Within MACE-MPA-0 (machine-learned potential), bcc Pb is found to have a volume of 31.5 Å³ per atom. In the lab, Pb (Fm-3m) shows a volume of 30.33 Å³/atom (diffraction).